Calculated properties

Ba3CaTi4O10 (I4/mmm) was studied in DFT-r2SCAN, where its formation energy from the elements equals -3.11 eV atom⁻¹.
Within MN15-L, SiCl4 (I-43m) (at 1.5 GPa) is found to have a m_e* of 0.52 m0.
Within DFT-PBEsol, Pd3Co (P63/mmc) (-0.75% biaxial strain in the (0001) plane) is found to have a mean density of states in a window of roughly ±0.2 eV centred on E_F of 1.377 states/eV per atom, a spin polarisation in the vicinity of the Fermi level of -71.53 %, a largest local magnetic moment (spin contribution) of 2.067 μ_B, a MAE (positive for easy axis) of 0.072 meV per atom, a magnetocrystalline anisotropy energy density (positive for an easy axis) of 0.849 MJ/m³ and an orbital part of the moment on the most strongly magnetic element of 0.117 μ_B. Measurements on Co0.25Pd0.75 (alloy, Fm-3m) find a magnetic anisotropy constant of 0.07 MJ/m³ (perpendicular film anisotropy Ku = MsHk/2, 50 nm sputtered film on MgO seed, nominal composition, approximate). Measurements on unstrained Pd3Co (alloy, Fm-3m) find an ordered moment of 2 μB (for Co, neutron diffuse scattering).
Si2CGe (Pmc2_1) ((100)-plane biaxial strain: -1.5%, cell clamped out of plane) was studied in r²SCAN-L, where its mean density of states in a window of roughly ±0.2 eV centred on E_F equals 0.056 states/eV per atom, its strain energy E_s equals 7.745 meV per atom and its average in-plane stress (σ_xx + σ_yy)/2 (tensile > 0) equals -5.405 GPa.
Within TM, Hf2IrSi2 (C2/m) (remark: doubtful: it includes the strain energy of another functional's geometry) is found to have a formation energy from the elements of -1.05 eV atom⁻¹.
B19 TiPt (Pmma) (uniaxially strained by +4.5% along [010]) was studied in MACE-MPA-0 (machine-learned potential), where its strain energy E_s equals 19.25 meV per atom and its uniaxial stress (tension positive) equals 7.544 GPa.
CaHgGe (Pnma) was studied in PET-MAD-S 1.6 (machine-learned potential), where its minimum optical phonon frequency ω_min at the Γ point (imaginary modes negative) equals 28.92 cm⁻¹.
Within r²SCAN+D3(BJ), C4H6N2Se4 (P-1) (at 1 GPa) is found to have an average volume per atom of 12.5 A^3/atom.
BaSrCdLaTe4 (Imma) (Imma ordered phase, 100% dissimilar pairs) was studied in SG4, where its calculated energy band gap equals 0.00 eV.
Within HSE12s+SOC, ordered BaZn0.5Cd0.5 (Imm2) is found to have an average Fermi velocity of 3.994 10⁵ m/s.
Within SevenNet-l3i5 (machine-learned potential), Ag3HfH7 (Fmm2) (remark: doubtful: it relaxed to a cell whose proportions differ from the given one's by over 8%) is found to have a minimum optical phonon frequency ω_min at the Γ point (imaginary modes negative) of -442.9 cm⁻¹.
Al5N2PAs2 (R3m) (R3m order with 20% unlike pairs) was studied in DFT-PBEsol, where its mean density of states in a window of roughly ±0.4 eV centred on E_F equals 0.093 states/eV per atom.
Within DFT-HSE06, InGa6As7 (R3m) ((0001)-plane biaxial strain: -2.4%, cell clamped out of plane) is found to have a calculated minimum direct band gap of 1.163 eV.
GaAl5P5As (P3m1) (under biaxial strain of -2.4% in the (0001) plane) was studied in sX-LDA, where its calculated energy band gap equals 1.30 eV.
YTi2N3 (I4/mmm) (under biaxial strain of +2% in the (001) plane) was studied in PET-OMat-S (machine-learned potential), where its average volume per atom equals 11.7 A^3/atom.
Mg2LaBiO6 (R3) was studied in DFT-HSE06, where its formation energy from the elements equals -2.32 eV atom⁻¹.